Simulation summary

Experimentally, CaF2 (Fm-3m) has a static permittivity of 6.8 (at 300 K, by the method of substitution, on single crystals). DFT (LDA) gives CaF2 (calcium difluoride) in Fm-3m (+1% equibiaxial strain in (111), other strain components zero) a low-frequency dielectric constant of 7.7.
PET-OMat-S (machine-learned potential) predicts that MoHf3N2 in Amm2 (+1.2% axial strain in the [001] direction) has a volume of 14.7 Å³/atom.
DFT-PBEsol predicts that a two-dimensional crystal of ZrHfSe4 (uniaxial strain εxx = +3%, x ∥ shortest lattice vector) has a calculated direct gap Eg,dir of 0.425 eV.
DFT-PBE gives WV2RuO10 in Pmn2_1 (+1% (001) biaxial strain) (remark: doubtful: the average over energy may be far from the value at the Fermi level itself, and can even change the other way) a density of states N(E) averaged over approximately EF ± 0.4 eV of 0.284 states/eV per atom.
DFT-PBEsol predicts that InCu3O2 in R-3m (+1.2% biaxial strain in the (0001) plane) has a unit-cell parameter a of 5.803 Å, a c lattice constant of 9.584 Å, a density of 6.015 g/cc, an average distance from each atom to its closest neighbor of 1.934 Å, a min. In–1NN distance of 2.459 Å and a longest In–neighbour distance in the first coordination sphere of 2.459 Å.
DFT-PBEsol predicts that CdNa2Se2 in Ibam (in the Na2ZnSe2 lattice) has a low-frequency dielectric constant of 10.9.
GFN1-xTB (tight binding) gives hexagonal gallium monophosphide (-0.8% axial strain in the [0001] direction) an E(ε) − E(0) of 0.611 meV per atom and a σ (uniaxial, tension positive) of -1.088 GPa.
MACE-MPA-0 (machine-learned potential) gives Ge3Sn in C2/m ([001], [010] shear strain component = +3%) an E(ε) − E(0) of 1.941 meV per atom and a shearing stress (τ) of 0.783 GPa.
DFT-PBEsol gives GeSi5 in P-3m1 a volume of 20.4 Å³/atom.
optB86b-vdW predicts that MoNbTi2C4 in P2/m has a volume of 10.4 Å³/atom.
When Cu (Fm-3m) is measured, the volume is 11.81 Å³/atom (diffraction). PET-OMat-S (machine-learned potential) predicts that hcp copper has a volume of 11.8 Å³/atom.
Stillinger-Weber (force field) predicts that ZnHgSeTe in P3m1 (+3% equibiaxial strain in (11-20), other strain components zero) has an E(ε) − E(0) of 18.82 meV per atom and an average in-plane stress (tensile positive) of 3.400 GPa.